First-principles data

Rb₂PtBr₂Cl₄ (space group I4/mmm); PBE; volume: 31 Å³/atom
NaScSe₂ (space group R3̄m); r2SCAN; volume: 23 Å³/atom
Ca₆PtO₈ (space group Fm3̄m), ISPIN = 1; r2SCAN+rVV10; volume: 14 Å³/atom
CaV2O6 (space group Cm), no spin; r2SCAN; volume: 14 Å³/atom
Li₅Zn₄Pb (space group C2); r2SCAN; volume: 16 Å³/atom
WReOsB (space group Cmc2₁); r2SCAN; volume: 12 Å³/atom
ZnTiN2 (space group Pna21); r2SCAN; volume: 12 Å³/atom
NiMnCr₂O₆ (space group R3); PBE; volume: 10 Å³/atom
ReO₃ (space group Pmmm); r2SCAN; volume: 14 Å³/atom; vs measured: ReO3 (Pm-3m): volume = 13.02 Å³/atom (diffraction)
W₂MnB₂ (space group Cmmm); r2SCAN; volume: 11 Å³/atom; vs measured: W2MnB2 (P4/mbm): volume = 10.58 Å³/atom (diffraction)
Ce₃Ni₂Si₈ (space group Cmmm); PBE; volume: 17 Å³/atom; vs measured: volume = 17.04 Å³/atom (diffraction)
CsTlI₃ (space group Pm3̄m); r2SCAN+rVV10; volume: 46 Å³/atom
AlAsO₃ (space group R3̄); r2SCAN; volume: 13 Å³/atom
UGeTe (space group I4/mmm); r2SCAN; volume: 26 Å³/atom; vs measured: volume = 24.73 Å³/atom (diffraction)
SmNi2Sn2 (space group P21/m); PBE; volume: 20 Å³/atom
CeTa₄B₅ (space group Cmcm); PBE; volume: 13 Å³/atom